DFT-PBE run on cubic Mg3As2 (magnesium arsenide) [#224] finished: average volume per atom = 24 Å^3/atom; vs expt.: volume 22.70 Å³/atom (diffraction)
GFN1-xTB (tight binding) run on TiMoS4 [P-6m2], -3% biaxial strain in the (0001) plane (remark: doubtful: it relaxed to a cell whose proportions differ from the given one's by over 8%) finished: average volume per atom = 17 Å^3/atom
DFT-PBEsol run on La2Pd2Pb [P4/mbm] finished: average volume per atom = 24 Å^3/atom; vs expt.: volume 24.87 Å³/atom (diffraction)
SevenNet-l3i5 (machine-learned potential) run on hexagonal CHfInMg [#187] finished: average volume per atom = 18 Å^3/atom
DFT-PBEsol run on rhombohedral C5MoTi2Zr2 [#160] finished: average volume per atom = 11 Å^3/atom
DFT-PBEsol run on orthorhombic Fe2Ni2PdPt3 [#47] finished: average volume per atom = 13 Å^3/atom
DFT-PBEsol run on cubic Co (cobalt) [#225], NM calculation finished: average volume per atom = 10 Å^3/atom; vs expt.: Co (Fm-3m): volume 11.13 Å³/atom (291 K, diffraction)
SevenNet-0 (machine-learned potential) run on Ta2Nb4C3 [C2/m], C2/m order with 39% unlike pairs finished: average volume per atom = 14 Å^3/atom
DFT-PBEsol run on monoclinic GaInP2 [#8] finished: average volume per atom = 23 Å^3/atom
MACE-MPA-0 (machine-learned potential) run on tetragonal GeN4Si2Zn [#82], at p = 1.5 GPa finished: average volume per atom = 11 Å^3/atom
DFT-PBEsol run on monoclinic O4SiSn [#4], -0.5% equibiaxial strain in (010) finished: average volume per atom = 15 Å^3/atom
DFT-PBEsol run on MgZn4O5 [R3m] finished: average volume per atom = 12 Å^3/atom
DFT (LDA) run on rock-salt germanium monosulfide [#225], at p = 2 GPa finished: average volume per atom = 18 Å^3/atom; vs expt.: GeS (Pnma) at ambient pressure: volume 20.48 Å³/atom (diffraction)
rigid-ion Morse (force field) run on wurtzite MgO [P63mc], -1% biaxial strain in the (10-10) plane finished: average volume per atom = 12 Å^3/atom; vs expt.: unstrained MgO (Fm-3m): volume 9.34 Å³/atom (diffraction)
DFT (r2SCAN) run on MgCu2-type Al2Sr [#227] finished: average volume per atom = 23 Å^3/atom
PET-OMat-S (machine-learned potential) run on MnFeSb [P-62m] finished: average volume per atom = 16 Å^3/atom
MACE-MPA-0 (machine-learned potential) run on tetragonal B2TaZr [#123] finished: average volume per atom = 13 Å^3/atom
DFT-PBE run on orthorhombic B6Fe4Ru4Sm3 [#69] finished: average volume per atom = 13 Å^3/atom
PET-MAD-S 1.6 (machine-learned potential) run on AgAlSe2 [Pm] finished: average volume per atom = 23 Å^3/atom; vs expt.: AgAlSe2 (I-42d): volume 23.83 Å³/atom (diffraction)
DFT (LDA) run on trigonal N2VW [#156] finished: average volume per atom = 11 Å^3/atom
MACE-MPA-0 (machine-learned potential) run on rhombohedral CaCu4Lu2Zr [#166], -0.75% [0001] uniaxial strain finished: average volume per atom = 20 Å^3/atom
DFT-PBEsol run on CaHgGeSe3 [P-6] finished: average volume per atom = 30 Å^3/atom
DFT-PBEsol run on cubic BaNbO6SrTi [#216] finished: average volume per atom = 13 Å^3/atom
DFT-PBEsol run on cubic Mn3GaN (manganese gallium nitride) [#221], ↑↓↑↓ spin stacking of (111) planes finished: average volume per atom = 10 Å^3/atom; vs expt.: Mn3GaN (Pm-3m): volume 11.85 Å³/atom (diffraction)